DFT results

* Ta4Mo3 in P6/mmm, cell parameters taken from Ta4Cr3: GGA-PBEsol (remark: without LO-TO splitting) highest-frequency Γ mode without LO–TO splitting 426 1/cm
* Sr2CuNi2 in Immm: GGA-PBEsol (remark: without LO-TO splitting) highest-frequency Γ mode without LO–TO splitting 208 1/cm
* BaIrSnO6 in P312: r²SCAN (remark: not the ground state; without LO-TO splitting) highest-frequency Γ mode without LO–TO splitting 702 1/cm
* MoP in P-6m2, +1.2% shear deformation between [11-20] and [0001]: r²SCAN (remark: without LO-TO splitting) highest-frequency Γ mode without LO–TO splitting 416 1/cm [observed: unstrained MoP (P-6m2): highest zone-centre phonon = 409 cm⁻¹ (single crystal, Raman at room temperature)]
* TiRhCuGa in F-43m, cell parameters taken from TiRhCuSn: GGA-PBEsol (remark: without LO-TO splitting) highest-frequency Γ mode without LO–TO splitting 192 1/cm
* Ba2LiAuAs2 in P-6m2: SevenNet-0 (machine-learned potential) (remark: without LO-TO splitting) highest-frequency Γ mode without LO–TO splitting 301 1/cm
* Si7C in Pmm2: GFN1-xTB (tight binding) (remark: without LO-TO splitting) highest-frequency Γ mode without LO–TO splitting 562 1/cm
* Sn2PbSi in P3m1: PET-OMat-S (machine-learned potential) (remark: without LO-TO splitting) highest-frequency Γ mode without LO–TO splitting 392 1/cm